Relaxed structures from a DFT study of Be on Al's site in AlF3 (R-3c)

They can include metastable forms and reference structures, such as a clean host or a free molecule. Learned potentials proposed many of the starting structures, and made any amorphous part.

A periodic cell (Al15BeF48, net moment 1 μB), relaxed in DD-RSH-CAM with forces of up to 0.23 eV/Å left:
64
Lattice="-4.884 -8.4593 0 -9.768 0 0 -4.884 -2.8198 -8.323" pbc="T T T"
Al -7.335 -7.042 -8.317
Be -9.618 -11.059 -8.022
F -6.976 -5.592 -7.356
F -14.383 -9.858 -7.29
F -16 -7.965 -7.296
F -11.115 -7.984 -7.306
F -13.565 -7.517 -7.288
F -11.968 -5.629 -7.308
F -13.553 -3.681 -7.331
F -8.612 -3.721 -7.329
F -9.383 -9.788 -7.249
F -8.672 -7.442 -7.237
F -11.071 -3.315 -7.242
F -6.119 -3.236 -7.22
Al -12.235 -4.213 -6.265
Al -7.268 -4.189 -6.279
Al -14.651 -8.456 -6.248
Al -9.765 -8.444 -6.242
F -8.435 -5.195 -5.307
F -15.745 -9.398 -5.219
F -10.858 -9.412 -5.22
F -13.307 -8.941 -5.194
F -8.418 -8.878 -5.153
F -14.919 -7.054 -5.204
F -10.11 -7.078 -5.213
F -13.333 -5.146 -5.239
F -10.895 -4.735 -5.174
F -5.998 -4.718 -5.17
F -12.493 -2.802 -5.214
F -7.62 -2.831 -5.173
Al -12.204 -9.867 -4.168
Al -7.328 -9.861 -4.173
Al -9.755 -5.718 -4.203
Al -14.649 -5.641 -4.159
F -8.608 -6.633 -3.191
F -9.39 -4.322 -3.194
F -11.088 -2.415 -3.176
F -11.967 -8.481 -3.103
F -6.987 -8.514 -3.082
F -13.532 -6.563 -3.145
F -11.078 -6.158 -3.07
F -6.201 -6.131 -3.096
F -4.607 -4.222 -3.124
F -6.24 -2.345 -3.126
F -8.706 -1.883 -3.09
F -3.775 -1.886 -3.11
Al -9.736 -2.989 -2.221
Al -4.884 -2.818 -2.085
Al -12.268 -7.088 -2.028
Al -7.268 -7.076 -2.042
F -8.457 -7.97 -1.083
F -7.629 -5.613 -1.07
F -10.845 -3.753 -1.097
F -5.995 -3.745 -1.06
F -10.286 -1.424 -1.055
F -13.399 -8 -1.021
F -10.914 -7.556 -0.992
F -5.993 -7.553 -0.977
F -12.492 -5.633 -1.02
F -8.467 -3.258 -1.043
F -3.525 -3.289 -1.043
F -5.151 -1.419 -1.036
Al -9.761 -8.459 -0.002
Al -7.33 -4.233 -0.009
